Calculated properties

| Crystal | Space group | System | Functional | Result | measured |
|---|---|---|---|---|---|
| Ba1 S3 | #18 | - | HSE06 | computed width of the largest electronic gap close to E_F 2.086 eV; computed E_LUMO − E_HOMO 2.086 eV | Ba1 S3 (P-421m): band gap 2.51 eV (nanostructure, diffuse reflectance) |
| M-YTaO4 | #15 | Ga(Ta), 1-in-4 replacement | HSE06 | computed width of the largest electronic gap close to E_F 3.920 eV; computed E_LUMO − E_HOMO 1.841 eV; total magnetic moment per cell 2 Bohr magnetons; largest on-site spin moment 0.758 Bohr magnetons | undoped YTaO4 (C2/c): band gap 5.0 eV (transmittance) |
| Cd1 Ge1 Li2 O4 | #31 | Ga(Ge), 1-in-4 replacement | HSE06 | computed width of the largest electronic gap close to E_F 2.542 eV; computed E_LUMO − E_HOMO 1.342 eV; total magnetic moment per cell 1 Bohr magnetons; largest on-site spin moment 0.516 Bohr magnetons | - |
| Ag1 O2 Sr1 | #12 | Au(Ag) (10-fold site), 1-in-6 replacement | HSE06 | computed width of the largest electronic gap close to E_F 1.512 eV; computed E_LUMO − E_HOMO 1.512 eV | - |